DFT results

Ta2O5 (Cmmm); HSE06@PBE; calculated widest gap in the density of states around E$_F$: 3.939 eV; calculated highest occupied to lowest unoccupied eigenvalue gap: 3.939 eV; vs expt.: Ta2O5 (phase not stated): band gap 3.9 eV
Co1 Ni3 (P6$_3$/mmc); SevenNet-l3i5 (machine-learned potential); average volume per atom: 10.9 A^3/atom
Li5 O5 Sb1 (C2/m), neutral vacant lithium site (site 1 of 3), simulation box of 44 atoms; DFT-PBEsol (remark: doubtful: the moment doesn't fit the electron count, so bands are partly filled on this k-mesh); calculated widest gap in the density of states around E$_F$: 3.140 eV; calculated highest occupied to lowest unoccupied eigenvalue gap: 0.000 eV
PtPd3Ge2Si2 (Pm); PET-OMat-S (machine-learned potential); bulk modulus B: 137 GPa
S1 Se1 Sn1 (P1), free-standing 2D crystal, number of layers: 2; r2SCAN+D3(BJ); calculated minimum direct band gap: 1.361 eV
PdIrGe (Pm); DFT-PBE (remark: doubtful: it includes the strain energy of another functional's geometry); E$_f$: -0.21 eV/atom
hcp Ru; AM05; N(E) within ~0.2 eV of E$_F$: 0.772 states/eV per atom
Cd6 Se5 Te1 (P3m1), neutral tellurium on the selenium site (site 5 of 5), simulation box of 36 atoms; DFT-r2SCAN; calculated widest gap in the density of states around E$_F$: 0.582 eV; calculated highest occupied to lowest unoccupied eigenvalue gap: 0.582 eV
Zr2NbMoC4 (C2/m), (010) surface, 6.4 Å film; DFT-PBE; work function φ: 3.55 eV
Mo1 Ta1 W1 (Fmm2), (100) surface, d$_{slab}$ = 7.9 Å; DFT-PBE; work function φ: 4.10 eV
Ba1 O6 Pb1 Zr2 (Amm2), neutral vacant oxygen site (site 4 of 4), simulation box of 30 atoms; DFT (LDA); calculated widest gap in the density of states around E$_F$: 1.594 eV; calculated highest occupied to lowest unoccupied eigenvalue gap: 1.395 eV
Al2 N1 P1 (P3m1), (11$\bar{2}$0) surface, d$_{slab}$ = 5.2 Å; PBE+D3(BJ) (remark: doubtful: it includes the strain energy of another functional's geometry); surface energy: 0.99 J m-2
Ga1 In3 S1 Se3 (Cm), free-standing 2D crystal, layer number N = 1; r2SCAN+D4 (remark: doubtful); E$_{vac}$ − E$_{CBM}$: 4.09 eV
ordered W$_{0.5}$Mo$_{0.5}$S$_2$ (P$\bar{6}$m2); DFT-HSE06; calculated energy gap: 1.35 eV; vs expt.: W0.5Mo0.5S2 (alloy, P63/mmc): band gap 1.4 eV (photoluminescence at ambient conditions)
Al1 As1 In1 Sb1 (R3m), (11$\bar{2}$0) surface, d$_{slab}$ = 6.5 Å; DFT-PBEsol (remark: doubtful: it includes the strain energy of another functional's geometry); surface energy: 0.52 J m-2
GaAlN2 (P3m1), (11-20) surface, 4.7 Å film; revPBE; IP: 5.26 eV